FeRu4In5 in P4/mmm; v2-sregTM; density of states within about 0.2 eV of the Fermi energy 0.902 states/eV per atom; degree of spin polarisation around E<sub>F</sub> -18.62 %; largest on-site spin moment 2.185 Bohr magnetons
SC16 GaAs in Pa-3, no. 205; PET-MAD-S 1.6 (machine-learned potential); V/N 21.1 Å³ per atom [experiment: GaAs (F-43m): volume 22.59 Å³/atom (diffraction)]